Task: estimate the GGA-PBEsol result for La4Pt2CuAg5 (Fmm2).
Answer: theoretical band-gap energy 0.00 eV

Task: estimate the HSE result for Zn3CdO4 (P-43m).
Answer: theoretical band-gap energy 1.72 eV
In experiments on Zn3CdO4 (alloy, P63mc), the band gap is 2.46 eV (film, near-band-edge luminescence).

Task: estimate the MS2 result for Na2GeBr4 (Cmmm) (on the lattice of Na2SnBr4).
Answer: theoretical band-gap energy 2.82 eV

Q: What does HSE give for CuAlTe2 (I-42d) (at 1 GPa)?
A: The theoretical band-gap energy is 2.23 eV.
As measured, CuAlTe2 (chalcopyrite, I-42d) at ambient pressure has a band gap of 2.06 eV (300 K).

Task: estimate the HSE result for GaAlN2 (P3m1) (+2.4% biaxial strain in the (10-10) plane).
Answer: theoretical band-gap energy 3.74 eV

Q: What does HSE give for Bi2Cd2Sr (C2/m) (lattice fixed to that of SrZn2Bi2)?
A: The theoretical band-gap energy is 0.16 eV.

Task: estimate the CAM-B3LYP result for Lu2C3N6 (R-3c).
Answer: theoretical band-gap energy 8.33 eV

Q: What does DFT-LDA give for Cu2VS4 (P-42m) (+1.6% biaxial strain in the (001) plane)?
A: The theoretical band-gap energy is 0.00 eV.

Q: What does HSE give for Mo3Ta2 (R-3m) (lattice fixed to that of V2Mo3)?
A: The theoretical band-gap energy is 0.00 eV.

Q: What does HSE give for Cs2SnSrTe4 (I-42m) (lattice fixed to that of Rb2SrSnTe4)?
A: The theoretical band-gap energy is 1.94 eV.

Task: estimate the optB88-vdW result for Cu2LaNi3 (P6/mmm) (biaxial ε_∥ = -1.2%, (0001) plane).
Answer: theoretical band-gap energy 0.00 eV
Measurements on unstrained Cu2LaNi3 (Haucke compound, P6/mmm) find a band gap of 0 eV (a metal, no gap).

Q: What does PBEsol+DMFT give for AlB2Rh2 (I4/mmm)?
A: The theoretical band-gap energy is 0.00 eV.